First-principles data

## Cs2TaBr4I2 (I4/mmm)
MACE-MPA-0 (machine-learned potential) results
average volume per atom: 41.6 Å³/atom

## (110)-oriented Y2IrIn surface (P4/mmm), 4.9 Å slab
HISS results
calculated energy band gap: 0.00 eV

## V2Cr2Al5 (Immm)
vdW-DF2 results
average volume per atom: 14.5 Å³/atom

## (010)-oriented IrPTe surface (Pmn21), 19.6 Å slab
LDA results
remark: doubtful: it includes the strain energy of another functional's geometry
surface energy per unit area: 1.64 J/m^2

## In2S3 (R-3c)
HSE06 results
calculated maximum gap around the Fermi energy: 1.435 eV
calculated E_LUMO − E_HOMO: 1.435 eV
experiment: In2S3 (beta, tetragonal, I41/amd): band gap = 2.0 eV (single crystal, optical absorption)

## Ti2Ni3Cu (P-3m1)
PET-OMat-S (machine-learned potential) results
polycrystalline shear modulus in the Voigt-Reuss-Hill approximation: 40.88 GPa
E_VRH: 113.3 GPa
elastic stiffness constant C11: 243.0 GPa
elastic stiffness constant C12: 147.1 GPa
elastic stiffness constant C13: 107.4 GPa
elastic stiffness constant C33: 273.3 GPa

## (11-20)-oriented ordered In0.5Ga0.5As surface (R-3m), 5.8 Å slab
HSE06 results
calculated energy band gap: 0.00 eV
experiment: bulk In0.5Ga0.5As (alloy, F-43m): band gap = 0.81 eV

## CsTe (Pbam), Se_{Te}, 1-in-16 replacement
PBEsol results
substitutional energy: -0.12 eV

## (001)-oriented CrAl8 surface (I4/mmm), 7.8 Å slab
HSE06 results
WF: 4.41 eV

## La4Au3Cu (Pmm2)
r2SCAN results
unit-cell edge length a: 3.974 Å
b lattice parameter: 4.775 Å
c: 11.44 Å
crystal density: 9.260 g/cc
avg. NN distance rNN: 3.093 Å
average bond length from Cu to its 9 closest atoms: 3.123 Å

## Mg2Zn3S4Se (I-4m2), (100) surface, 3.9 Å film
PBEsol results
surface energy per unit area: 0.45 J/m^2

## HfZr3Se6Te2 (P3m1), Bi_{Se} (site 2 of 6), 1-in-18 replacement
r2SCAN+D3(BJ) results
unit-cell edge length a: 3.823 Å
c: 25.48 Å
average distance from the dopant site to its 3 nearest neighbors: 2.931 Å
change in cell volume per atom: 0.373 %

## Ta2NbMo3 (P4/mmm), neutral V_{Ta}, 24 atoms/cell
PBEsol results
electronic density of states near the Fermi level (within about 0.4 eV): 0.835 states/eV per atom

## Be6NiZn (R-3m)
PET-OMat-S (machine-learned potential) results
average volume per atom: 8.9 Å³/atom

## (010)-oriented ordered Mg0.5Zn0.5O surface (Pmc21), 11.2 Å slab
r2SCAN results
EA: 3.02 eV

## Sc2Co3In (P63/mmc)
r2SCAN results
remark: doubtful
elastic stiffness constant C44: 12.67 GPa
highest phonon frequency at q = 0 for the cell used in the calculation: 284.6 cm-1
Poisson's ratio from the Hill-averaged bulk and shear moduli: 0.368
vL (polycrystal): 4.850 km/s
speed of sound (shear waves, polycrystal): 2.215 km/s
θD^el: 295.3 K